Calculated properties

InS in I4/mcm; SCAN; calculated E_g: 0.5 eV; vs experimental value: InS (β, orthorhombic, Pnnm): band gap 2.07 eV (indirect)
Rh in Fm-3m, at 10 GPa; GGA-PBEsol; calculated E_g: 0.0 eV; vs experimental value: Rh (Fm-3m) at ambient pressure: band gap 0 eV (a metal, no gap)
Rb2Sn2Cl3I3 in Pmmm; HSE06@PBE; calculated E_g: 0.7 eV
Au3In3Ti2 in Amm2, external pressure of 6 GPa; GGA-PBEsol; calculated E_g: 0.0 eV
CNa2Ni2S in P4mm, +1% biaxial strain parallel to (001); GGA-PBEsol; calculated E_g: 0.0 eV
AsO6Pb2Ta in Amm2, lattice parameters set to Pb2SbTaO6 values; HSE06@PBE; calculated E_g: 2.0 eV
Mg4Pb4S7Se in Cm, +0.5% biaxial strain parallel to (100); GGA-PBEsol; calculated E_g: 1.3 eV
WMoS4 in Pm, +0.5% biaxial strain in the (001) plane; GW (G0W0 from PBE); calculated E_g: 1.2 eV; vs experimental value: unstrained WMoS4 (alloy, P63/mmc): band gap 1.4 eV (photoluminescence at ambient conditions)
BaLiP in P-62m, +2.4% biaxial strain parallel to (0001); HSE; calculated E_g: 1.3 eV
GeHf2O6 in Immm; HSE; calculated E_g: 2.3 eV
rhombohedral I3Sb in R-3, (0001) biaxial strain, ε_∥ = +3%, ε_⊥ = 0; r²SCAN+D3(BJ); calculated E_g: 2.2 eV; vs experimental value: unstrained I3Sb (R-3): band gap 2.2 eV
O7Sr3Zr2 in I4/mmm; r²SCAN; calculated E_g: 3.8 eV
AlCu in Pm-3m, initial structure: CsCl type; GGA-PBE; calculated E_g: 0.0 eV; vs experimental value: AlCu (C2/m): band gap 0 eV (metallic, no gap)
N2VW in Imm2, uniaxial [100] strain of -3%; r²SCAN+rVV10; calculated E_g: 0.0 eV
Ca2O6TiV in P4/mmm, lattice parameters set to Sr2TiVO6 values; SCAN; calculated E_g: 0.0 eV
3R-MoS2 in R3m, external pressure of 1.5 GPa; HSE06@PBE; calculated E_g: 1.1 eV